DFT results

* Mn2IrGe [F-43m], (110) slab, 4.1 Å film: GGA-PBEsol work function φ 4.38 eV
* rocksalt GeC, (001) slab, 6.5 Å film: GGA-PBEsol DOS within ~0.2 eV of E_F 0.443 states/eV per atom
* MgSnAs2 [R3m]: GGA-PBEsol formation energy per atom -0.21 eV/atom
* AlN, C incorporated on the N sublattice (CN), 1 in 18: mBJ M_tot per cell 1 μ_B, maximum site-projected spin moment 0.336 μ_B
* 3C-SiC [F-43m]: PW91 mean atomic volume 10.5 A^3/atom; vs measured: volume = 10.35 Å³/atom (diffraction)
* Pb2SnSe3 [I4/mmm]: r2SCAN+rVV10 (remark: doubtful: it includes the strain energy of another functional's geometry) formation energy per atom -0.59 eV/atom
* MgCu2O3 [Pmmn], (100) surface, 4.0 Å film: DFT-LDA ionisation energy 5.58 eV
* alpha-quartz GeO2, (0001) slab, 9.5 Å film: PBEsol+SOC ionisation energy 8.24 eV